Computed values

Task: estimate the r2SCAN, harmonic result for KAg3S2 (space group P-3m1) (element: K).
Answer: root-mean-square displacement of K along one axis at 298 K by r2SCAN 0.235 Å

Task: estimate the r2SCAN result for SrMo2O6 (space group Fm-3m).
Answer: volume 12.9 Å³/atom

Q: What does DD-r2SCANH with spin-orbit coupling give for Ba2ZnTeO6 (space group Fm-3m)?
A: The calculated band gap is 3.75 eV.
When Ba2ZnTeO6 (12-layer polytype, R-3m) is measured, the band gap is 3.52 eV (powder, UV-visible absorption).

Q: What does r2SCAN give for NaCaAu2P2 (space group P-3m1)?
A: The net moment is 0.00 μB/atom.

Q: What does PBE against the same mixture give for MgZrGe (space group Pnma) (compare: mixture)?
A: The energy in PBE above the mixture of its competing phases is 65 meV per atom.

Q: What does r2SCAN+rVV10 give for ZrSe2S (space group P21/m) (remark: without LO-TO splitting)?
A: The top optical phonon is 341 cm-1.

Task: estimate the DD-r2SCANH result for LiCaF3 (space group Pm-3m).
Answer: excess of the least direct gap over the band gap by DD-r2SCANH 0.19 eV

Task: estimate the r2SCAN+rVV10 result for AgLuS2 (space group R-3m).
Answer: shear modulus 20 GPa and Young's modulus 55 GPa

Q: What does HSE06 give for Cd5Te4I2 (space group Cm)?
A: The calculated band gap is 1.95 eV.

Task: estimate the r2SCAN result for Y2MgSi2 (space group P4/mbm).
Answer: root-mean-square Fermi velocity 4.69 10⁵ m/s

Q: What does r2SCAN give for BaHf4Se8 (space group R-3m)?
A: The net moment is 0.00 μB/atom.

Task: estimate the r2SCAN result for ReAlGe (space group I4mm).
Answer: energy above competing phases -21 meV/atom